Calculated properties

With GGA-PBEsol, we obtain for Ag$_6$AsPS$_8$ [Pm, #6] a hole mass (harmonic mean over directions) of 0.827 m_e, a shear modulus (Hill average) of 15.17 GPa, a Young's modulus (Hill average) of 41.86 GPa, a highest zone-centre vibration of the computed cell of 500.1 cm⁻¹, an energy of mixing from Ag3PS4 and Ag3AsS4 in the Pmn21 structure of 1.125 meV/atom and a Poisson's ratio (Hill average) of 0.379.
With r²SCAN+rVV10, we obtain for HfRhCo$_4$ [F$\bar{4}$3m, #216] a volume of 12.6 Å³/atom.
With HISS+SOC, we obtain for TlCdRhCl$_6$ [P312, #149] ((10$\bar{1}$0)-plane biaxial strain: -1%) a volume of 28.4 Å³/atom.
With DFT-LDA, we obtain for rutile germanium dioxide ([001], [100] shear strain component = +1.5%) an energy relative to the unstrained cell of 1.007 meV/atom and a shear stress of 2.324 GPa.
Calculations on ScInW$_2$O$_8$ [P$\bar{3}$m1, #164] (at 2 gigapascals) with r2SCAN meta-GGA yield a change in volume of -4.860 %.
With PET-OMat-S (machine-learned potential), we obtain for La$_2$SSeH$_2$ [P$\bar{3}$m1, #164] a volume of 18.9 Å³/atom.
With GGA-PBEsol, we obtain for Na$_2$BiInSe$_4$ [P2/m, #10] a bulk modulus of 39 GPa.
With HISS, we obtain for B2 calcium telluride (at 1.5 gigapascals) a theoretical band gap of 0.57 eV. In the lab, CaTe (Fm-3m) at ambient pressure shows an optical gap of 4.1 eV.
Calculations on HfAlS [P4/nmm, #129] with GGA-PBEsol yield a volume of 17.4 Å³/atom.
Calculations on Pt2AgCu5 [P4/mmm] with PET-OMat-S (machine-learned potential) yield a bulk modulus of 157 GPa.
With r2SCAN meta-GGA, we obtain for Zr$_3$VP$_4$ [P3m1, #156] a bulk modulus of 145 GPa.
Calculations on BaCuInSn [R3m, #160] (at the lattice parameters of BaPdInSn) with GGA-PBEsol yield a resistivity times mean free path, ρλ (in the basal plane) of 22.75 10⁻¹⁶ Ω m² and a resistivity times mean free path, ρλ (along c) of 49.24 10⁻¹⁶ Ω m².
With HSE06 hybrid DFT, we obtain for Fe$_8$Co$_2$SnSi [I4/mmm, #139] a magnetic moment of 2.24 μB/atom.
Calculations on RhCu [Amm2, #38] with SevenNet-l3i5 (machine-learned potential) (remark: without LO-TO splitting) yield a highest zone-center phonon of 239 cm-1.
Calculations on MgAu$_3$B [Amm2, #38] (at the lattice parameters of MgRh$_3$B) with HISS yield a theoretical band gap of 0.00 eV.
Calculations on ScAl$_2$N$_3$ [I$\bar{4}$m2, #119] with HSE06 hybrid DFT yield a theoretical band gap of 3.62 eV.